PbBr2 in P63mc, sheet, 3 layers by rev-vdW-DF2 (remark: doubtful) → ionisation energy 7.07 eV
WGeSi(110) slab in I4mm, No. 107, d_slab = 7.0 Å by r2SCAN+D3(BJ)-ATM → specific surface energy 2.36 J m-2
MgZn2S3 in R3m, In substituting for Zn (site 3 of 4), 1 in 16 by DFT-PBE → unit-cell parameter a 3.932 Å, cell parameter along the c axis 57.91 Å, mean dopant–neighbour distance over the 4 closest atoms 2.614 Å, lattice volume change on a per-atom basis 1.943 %
HfZr2GeO8 in Pm, neutral Li interstitial, 24-atom cell, from the pure elements by DFT-PBEsol → E_f -0.47 eV
L12 Pt3Zn in Pm-3m, No. 221 by DFT-PBEsol → unit-cell parameter a 3.869 Å, crystallographic density Dx 18.65 g/cm3, average distance from each atom to its closest neighbor 2.736 Å, shortest interatomic distance 2.736 Å; vs lab value: a = 3.893 Å (AuCu3 I type (L1_2))
SiO2(110) slab in I-4, No. 82, d_slab = 6.3 Å by HSE06@PBE → calculated Eg (direct) 5.347 eV; vs lab value: bulk SiO2 (P42/mnm): optical gap 8.75 eV (single crystal, 290 K, optical absorption threshold)
WMo in Imma, (001) surface, 17.8 Å film by DFT (LDA) (remark: doubtful: it includes the strain energy of another functional's geometry) → specific surface energy 3.41 J m-2
Ga5AlAs6 in Pm, No. 6, Hg incorporated on the Ga sublattice (site 4 of 5), 1 in every 10 substituted by DFT-r2SCAN → unit-cell parameter a 6.963 Å, lattice parameter b 4.022 Å, cell parameter along the c axis 9.917 Å, mean dopant–neighbour distance over the 4 closest atoms 2.588 Å, lattice volume change on a per-atom basis 1.654 %
Si2SnGe in P4/mmm by DFT-PBE → unit-cell parameter a 3.860 Å, cell parameter along the c axis 5.495 Å, crystallographic density Dx 5.020 g/cm3, average distance from each atom to its closest neighbor 2.729 Å, shortest interatomic distance 2.729 Å
AlN by DFT-PBE → heat of formation -1.37 eV atom⁻¹; vs lab value: formation enthalpy -76.1 kcal/mol (298 K, dissociation pressure)
Ga2AlAs3 in Cc, No. 9 by GFN1-xTB (tight binding) → B0 59 GPa
HfTi3Si2Ge2 in Pm, No. 6, Ta incorporated on the Ti sublattice (site 3 of 3), 8.33% Ta-doped by DFT-PBE → unit-cell parameter a 5.170 Å, lattice parameter b 3.693 Å, cell parameter along the c axis 7.273 Å, mean dopant–neighbour distance over the 7 closest atoms 2.745 Å, lattice volume change on a per-atom basis 0.045 %
SnCuO2 in P4mm, No. 99, neutral antisite Cu on the Sn sublattice, 32-atom simulation cell by optB88-vdW (remark: doubtful: the average over energy may be far from the value at the Fermi level itself, and can even change the other way) → density of states N(E) averaged over approximately EF ± 0.4 eV 0.439 states/eV per atom
KAu4SnGe in Ima2, No. 46 by DFT-PBE → heat of formation -0.18 eV atom⁻¹
h-TiAl2(100) slab, d_slab = 5.9 Å by DFT-PBEsol → density of states N(E) averaged over approximately EF ± 0.2 eV 0.708 states/eV per atom
pyrite-type SnO2 in Pa-3 by rigid-ion Morse (force field) → polycrystalline P-wave velocity 7.319 km/s, isotropic aggregate VS 4.148 km/s, ΘD (elastic) 615.4 K; vs lab value: SnO2 (P42/mnm): longitudinal speed of sound 7.05 km/s; SnO2 (cassiterite, P42/mnm): transverse speed of sound 3.4 km/s; SnO2 (rutile, P42/mnm): Debye temperature 563 K
Al4P3N in P-43m, No. 215 by DFT-PBEsol → polycrystalline P-wave velocity 8.302 km/s, isotropic aggregate VS 4.613 km/s, ΘD (elastic) 590.7 K, harmonic mean of the directional hole effective masses 0.400 mₑ
BiTeI in P3m1, No. 156, two-dimensional (2D) nanosheet, layer count 3 by r2SCAN+D3(BJ) (remark: doubtful) → CBM depth below vacuum 3.89 eV
cristobalite-type BAsO4(100) slab in I-4, No. 82, d_slab = 9.0 Å by HSE06@PBE → calculated Eg (direct) 5.000 eV
κ-Fe3AlC in Pm-3m by DFT-PBEsol (remark: doubtful) → B0 180 GPa
In2GaAlAsP3 in Cm, No. 8 by PET-OMAD-S (machine-learned potential) → isotropic aggregate VS 2.753 km/s, ΘD (elastic) 320.0 K
CuSn3O4 in Pmm2, No. 25 by PBE+D3(BJ) → unit-cell parameter a 3.942 Å, lattice parameter b 7.423 Å, cell parameter along the c axis 4.687 Å
VNbS4 in P-6m2, Co substituting for V, 1 in 4 by PBE+D3(BJ) → unit-cell parameter a 3.211 Å, cell parameter along the c axis 11.65 Å, mean dopant–neighbour distance over the 6 closest atoms 2.309 Å, lattice volume change on a per-atom basis -1.619 %
TaZrS4 in P2/m, No. 10, two-dimensional (2D) nanosheet, layer count 4 by PBE+D3(BJ) → density of states N(E) averaged over approximately EF ± 0.2 eV 0.367 states/eV per atom